Simulation summary

| formula | symmetry | system | theory | remark | result | measured |
|---|---|---|---|---|---|---|
| C<sub>10</sub>H<sub>6</sub>Cl<sub>2</sub>N<sub>2</sub>O<sub>4</sub> | P-1, no. 2 | (001) biaxial strain, ε = +1% | rVV10 | - | V/N 11.7 Å³/atom | unstrained C10H6Cl2N2O4 (P-1): volume 12.18 Å³/atom (230 K, diffraction) |
| Mn<sub>3</sub>FeB<sub>3</sub>C | Pm, no. 6 | (001) biaxial strain, ε = +2.4% | HISS | - | calculated energy band gap 0.00 eV | - |
| Hf<sub>3</sub>InO | Cmcm, no. 63 | (001) biaxial strain, ε = +3% | DFT (r2SCAN) | - | longest In bond length in the first coordination shell 3.361 Å; lattice strain perpendicular to the (001) planes -3.202 % | - |
| Ru<sub>2</sub>Co<sub>3</sub>Si<sub>10</sub> | R-3m, no. 166 | at 2.5 GPa | DFT (r2SCAN) | - | average DOS within approximately ±0.4 eV of the Fermi level 0.319 states/eV per atom | - |
| Ti3S4Te2 | P-3m1 | -1.5% biaxial strain in the (0001) plane | mBEEF | - | average DOS within approximately ±0.2 eV of the Fermi level 0.362 states/eV per atom | - |
| AgAl<sub>3</sub> | Pmmn, no. 59 | - | PET-OMAD-S (machine-learned potential) | - | V/N 16.2 Å³/atom | - |
| NaAgMnH6 | F-43m | - | WC | - | magnetization M 0.33 Bohr magnetons per atom | - |
| Cd<sub>3</sub>MgS<sub>2</sub>Te<sub>2</sub> | Pmm2, no. 25 | (100) biaxial strain, ε = -1.6% | DFT (r2SCAN) | - | longest Mg bond length in the first coordination shell 2.756 Å; lattice strain perpendicular to the (100) planes 1.628 % | - |
| Nb<sub>3</sub>Ag | P4/nmm, no. 129 | - | DFT (PBEsol) | - | frequency of the lowest Γ-point optical mode (negative values denote imaginary frequencies) 47.50 cm-1 | - |
| Ru<sub>2</sub>NiAl<sub>3</sub> | P4/mmm, no. 123 | uniaxial strain ε = -0.8% along [001] | MACE-MPA-0 (machine-learned potential) | - | strain-induced change in total energy 0.791 meV atom⁻¹; uniaxial stress (+ tensile, − compressive) -2.456 GPa | - |
| ZrGe<sub>2</sub>O<sub>6</sub> | P-31m, no. 162 | - | MACE-MPA-0 (machine-learned potential) | - | Hill shear modulus 101.6 GPa; E<sub>VRH</sub> 258.8 GPa; stiffness matrix element C11 345.9 GPa; stiffness matrix element C12 140.7 GPa; stiffness matrix element C13 125.2 GPa; stiffness matrix element C33 259.5 GPa | - |
| Ta3NbCo8Ga4 | Pm-3m | spins alternating (001) planes | DFT (r2SCAN) | - | largest local magnetic moment (spin contribution) 0.880 μ_B | - |
| VW<sub>3</sub>O<sub>8</sub> | Pmmm, no. 47 | - | DFT (LDA) | - | average DOS within approximately ±0.4 eV of the Fermi level 0.417 states/eV per atom | - |
| Mg<sub>2</sub>In<sub>2</sub>O<sub>5</sub> | P6<sub>3</sub>/mmc, no. 194 | - | MACE-MPA-0 (machine-learned potential) | - | V/N 13.4 Å³/atom | - |
| ordered Ge<sub>0.4</sub>Si<sub>0.6</sub> | Imma, no. 74 | (010) biaxial strain, ε = +2% | DFT (PBEsol) | - | strain-induced change in total energy 9.477 meV atom⁻¹; average in-plane stress (tensile positive) 3.595 GPa | - |
| LaSH | P-6m2 | - | DFT (LDA) | - | frequency of the lowest Γ-point optical mode (negative values denote imaginary frequencies) 213.0 cm-1 | - |
| FeIr8 | I4/mmm | - | PET-OMat-S (machine-learned potential) | - | frequency of the lowest Γ-point optical mode (negative values denote imaginary frequencies) 111.0 cm-1 | - |
| Ba<sub>4</sub>AgYO<sub>6</sub> | Cmcm, no. 63 | at 20 GPa | optB88-vdW | - | calculated energy band gap 1.34 eV | - |
| K<sub>3</sub>Cl<sub>2</sub>Br | P-3m1, no. 164 | - | DFT (PBEsol) | - | frequency of the lowest Γ-point optical mode (negative values denote imaginary frequencies) 64.25 cm-1; average ε<sub>∞</sub> 2.470; mean long-wavelength refractive index 1.571; birefringence (n<sub>e</sub> − n<sub>o</sub>) -0.003 | - |
| VPdPt | Pmmn, no. 59 | - | hybrid DFT (HSE06) | doubtful: it includes the strain energy of another functional's geometry | total energy with respect to the Pmmm-ordered phase 0.263 meV atom⁻¹ | - |
| MgZn<sub>6</sub>S<sub>6</sub>Se | R3m, no. 160 | at 0.5 GPa | DFT (LDA) | - | calculated energy band gap 1.63 eV | - |
| InSnBi | Pnma, no. 62 | - | DFT (PBEsol) | - | V/N 28.1 Å³/atom | - |
| Ta<sub>3</sub>Ni<sub>4</sub> | I4/mmm, no. 139 | +2% [100] uniaxial strain, lateral dimensions fixed | DFT (PBEsol) | - | average DOS within approximately ±0.2 eV of the Fermi level 0.520 states/eV per atom; strain-induced change in total energy 4.861 meV atom⁻¹; uniaxial stress (+ tensile, − compressive) 5.775 GPa | - |
| WIrO4 | Cmmm | +1% biaxial strain in the (100) plane | DFT (PBEsol) | - | average DOS within approximately ±0.2 eV of the Fermi level 0.284 states/eV per atom; strain-induced change in total energy 3.916 meV atom⁻¹; average in-plane stress (tensile positive) 5.922 GPa | - |
| AuGe<sub>4</sub>BiSb<sub>4</sub> | P2, no. 3 | at 3 GPa | DFT (PBEsol) | - | unit-cell parameter a 6.287 Å; b 6.265 Å; lattice parameter c 6.312 Å; mass per unit volume 8.507 g/cc; average nearest-neighbor distance 2.721 Å | - |
| zinc-blende GaN | F-43m, no. 216 | - | DFT (LDA) | - | calculated smallest valence-to-conduction band gap at the same k-point 1.815 eV | band gap 3.3 eV (zincblende, low temperature) |
| Sc2C3N6 | R-3c | - | hybrid DFT (HSE06) | - | unit-cell parameter a 5.993 Å; lattice parameter c 28.88 Å; mass per unit volume 2.329 g/cc; average nearest-neighbor distance 1.394 Å; min. N–1NN distance 1.219 Å; longest N bond length in the first coordination shell 1.219 Å | - |
| WVS3Se | No. 156 | - | rVV10 | - | magnetization M 0.14 Bohr magnetons per atom | - |
| HfMn<sub>2</sub>AsP | I4mm, no. 107 | - | MACE-MPA-0 (machine-learned potential) | doubtful: it relaxed to a cell whose proportions differ from the given one's by over 8% | V/N 14.2 Å³/atom | - |
| Tl<sub>2</sub>AsBi | I-42d, no. 122 | (110) biaxial strain, ε = -1.2% | DFT (r2SCAN) | - | V/N 35.1 Å³/atom | - |
| SrLaSn<sub>4</sub> | P2/m, no. 10 | - | hybrid DFT (HSE06) | - | calculated energy band gap 0.00 eV | - |
| MgSn<sub>2</sub>As<sub>2</sub> | R-3m, no. 166 | - | DFT (r2SCAN) | - | average DOS within approximately ±0.2 eV of the Fermi level 0.238 states/eV per atom; Hill shear modulus 30.21 GPa; E<sub>VRH</sub> 75.65 GPa; stiffness matrix element C11 102.3 GPa; stiffness matrix element C12 39.47 GPa; stiffness matrix element C13 28.26 GPa | - |